First-principles data

In5P3S3 (Pm), Pb incorporated on the In sublattice (Pb_In) (next to 1 P and 3 S), 1 of 15 replaced; r2SCAN; lattice constant a: 4.137 Å; b-axis length: 12.32 Å; lattice constant c: 5.851 Å; average nearest-neighbor distance at the 4-coordinate dopant site: 2.708 Å; change in cell volume per atom: 1.265 %
SrAs (P-6m2), Pb substituting for As, 4.17% Pb; PBEsol; density of states N(E) averaged over approximately EF ± 0.4 eV: 0.193 states/eV per atom
PdNb2Se6 (C2/m), neutral Nb interstitial, 27-atom cell; HSE06; density of states N(E) averaged over approximately EF ± 0.4 eV: 0.221 states/eV per atom
theta-Al2O3 (C2/m), Sc incorporated on the Al sublattice (Sc_Al) (6-fold site), 1 of 24 replaced; HSE06; theoretical largest eigenvalue gap in the neighborhood of the Fermi level: 6.559 eV; theoretical energy gap between occupied and unoccupied states: 6.559 eV; vs measured: undoped Al2O3 (θ, C2/m): band gap 7.4 eV
Pd8Au(100) surface (I4/mmm), 12.4 Å thick; HSE06 (remark: doubtful); density of states N(E) averaged over approximately EF ± 0.2 eV: 1.182 states/eV per atom
Zr5TiTa2N2 (I4/mmm); r2SCAN (remark: doubtful: the cell and its end members may not have kept one structure); ΔE_mix vs. Pm-3m Ti3TaN and Pm-3m Zr3TaN: 15.98 meV atom⁻¹
BaTiO3 (P21/m); PBEsol; volume per atom: 19 A^3/atom; vs measured: BaTiO3 (R3m): volume 12.84 Å³/atom (diffraction)
CoAg3Cu2 (P3m1), (11-20) surface, 4.1 Å film; r2SCAN (remark: doubtful); density of states N(E) averaged over approximately EF ± 0.2 eV: 0.369 states/eV per atom
RhPt8Pd2(100) surface (C2/m), 20.3 Å thick; HSE12s; work function: 5.1 eV
Y6ZnSe5 (C2/m); PET-MAD-S 1.6 (machine-learned potential) (remark: without LO-TO splitting); top zone-centre optical mode: 201 cm^-1
Sc4IrPt2Zn (R-3m), neutral Sc-on-Pt antisite, 32-atom cell; vdW-DF3-opt2; density of states N(E) averaged over approximately EF ± 0.4 eV: 0.718 states/eV per atom
Pd3Au4 (Immm), neutral Pd vacancy (V_Pd) (next to 9 Au and 3 Pd), cell size N_atoms = 35; r²SCAN+SOC; density of states N(E) averaged over approximately EF ± 0.4 eV: 0.616 states/eV per atom
HfTi5Ga6(001) surface (Immm), 6.0 Å thick; HSE06; work function: 4.2 eV
Pd9ZnBi2 (P4/mmm), neutral Zn-on-Bi antisite defect (Zn_Bi), cell size N_atoms = 24; PBEsol; density of states N(E) averaged over approximately EF ± 0.4 eV: 0.672 states/eV per atom
TiMnRh2 (P4/mmm), neutral Ti vacancy (V_Ti), 32-site supercell, all Δμ = 0 relative to the elemental phases; r2SCAN; defect formation enthalpy ΔHf: 3.5 eV
BaMoSbO6 (P312); rVV10; density of states N(E) averaged over approximately EF ± 0.4 eV: 0.276 states/eV per atom